When Cd2 S1 Se1 in P3m1, trigonal (+0.75% uniaxial strain along [0001]) is calculated with DFT (PBE), the lattice constant a is 4.281 Å, the lattice constant c is 7.059 Å, the density is 4.978 g/cm³, the mean distance to the nearest neighbour is 2.603 Å, the shortest distance from Se to its first shell of neighbours is 2.660 Å and the longest distance from Se to its first shell of neighbours is 2.696 Å. We ran HSE06@PBE on F3 O4 P1 Sn3 in R3, rhombohedral (+1.6% uniaxial strain along [1-100]) and found that its calculated band gap is 4.8 eV. In the lab, unstrained F3 O4 P1 Sn3 (R3) shows a band gap of 4.31 eV (powder, 295 K, diffuse reflectance). We ran DFT (PBEsol) on cadmium sulfide in P63mc, hexagonal and found that its formation energy is -0.6 eV/atom. When CdS (hexagonal, P63mc) is measured, the formation enthalpy is -161.9 kJ/mol. We ran PET-OMAD-S (machine-learned potential) on N1 Ti1 V1 Zr1 in P-6m2, hexagonal and found that its volume is 14 Å³/atom.